Simulation summary

Q: What does PBE+U give for RuCr₂O₆ in No. 136?
A: The net moment is 0.00 μB/atom.

Q: What does r²SCAN+rVV10 give for SnGeO₃ in No. 12 (+1.5% biaxial strain parallel to (001), zero out-of-plane strain)?
A: The hole mass (harmonic mean over directions) is 0.439 m_e, the energy relative to the unstrained cell is 3.830 meV/atom and the mean in-plane stress, positive in tension is 3.343 GPa.

Task: estimate the DFT (PBEsol) result for HfTlAlP₂ in No. 115 (remark: without LO-TO splitting).
Answer: top optical phonon 328 cm-1

Task: estimate the DFT (PBE) result for Ga₂PC₂ in No. 139.
Answer: density of states within about 0.2 eV of the Fermi level 0.355 states/eV per atom

Task: estimate the PBEsol+D3(BJ) result for cubic perovskite cesium tin chloride.
Answer: bulk modulus 28 GPa

Q: What does HSEsol give for SnSSe in No. 186?
A: The calculated band gap is 0.00 eV.
Experimentally, SnSSe (alloy, P-3m1) has a band gap of 1.59 eV (nanostructure, diffuse reflectance).

Q: What does DFT (PBE) give for TiVCo₂ in No. 25?
A: The density is 7.231 g/cm³, the mean distance to the nearest neighbour is 2.500 Å, the lattice constant a is 2.702 Å, the lattice constant b is 4.154 Å, the lattice constant c is 4.433 Å and the mean distance from the V site to its 14 nearest neighbours is 2.711 Å.

Q: What does hybrid DFT (HSE06) give for K2TiCl6 in Fm-3m (on the lattice of Rb2TiCl6)?
A: The calculated smallest direct gap is 3.540 eV.